We ran r2SCAN on perovskite barium zirconium sulfide [Pnma, No. 62] and found that its calculated Eg is 1.4 eV. Measurements on BaZrS3 (Pnma) find a band gap of 1.94 eV (powder).

We ran r2SCAN on CaGe2As2 [R-3m, No. 166] and found that its net magnetization is 0.0 μB per atom.

When AgBiSeS [Cc, No. 9] is calculated with r2SCAN+D4, the volume is 24 A^3/atom.

We ran r2SCAN on LiN [P6/m, No. 175] and found that its mass density is 1.68 g/cm^3, its energy above the lowest-energy combination of other phases is 49 meV/atom, its cohesive energy is 3.52 eV/atom and its DOS(EF) is 0.28 per eV per atom.

When RbAsS2 [Cc, No. 9] is calculated with rev-vdW-DF2, the mass density is 3.00 g/cm^3 and the energy above the lowest-energy combination of other phases is 30 meV/atom.

We ran r2SCAN on LiPd2Cu [R-3m] and found that its net magnetization is 0.0 μB per atom.

We ran DD-r2SCANH with spin-orbit coupling on double perovskite Ba2LuSbO6 and found that its calculated Eg is 6.7 eV.

When CsAl2S3Br [C2, No. 5] is calculated with r2SCAN+rVV10 (remark: without LO-TO splitting), the highest Γ-point phonon frequency is 552 cm⁻¹.